Re (Fm-3m); PET-MAD-S 1.6 (machine-learned potential); mean atomic volume 14.7 Å³/atom; vs experiment: Re (P63/mmc): volume = 14.71 Å³/atom (diffraction)
K₂O (Fm3̄m); DFT-LDA; theoretical lowest direct band-gap energy E_dir 2.650 eV
K₆NiBi₃Sb₂ (Pmmn); GGA-PBE; cell parameter a 5.539 Å; b-axis length 14.72 Å; lattice parameter c 11.82 Å
layered hexagonal ScN; MACE-MPA-0 (machine-learned potential); bulk modulus B0 168 GPa; vs experiment: ScN (Fm-3m): bulk modulus = 221 GPa (powder, synchrotron XRD in a diamond anvil cell to 53.9 GPa)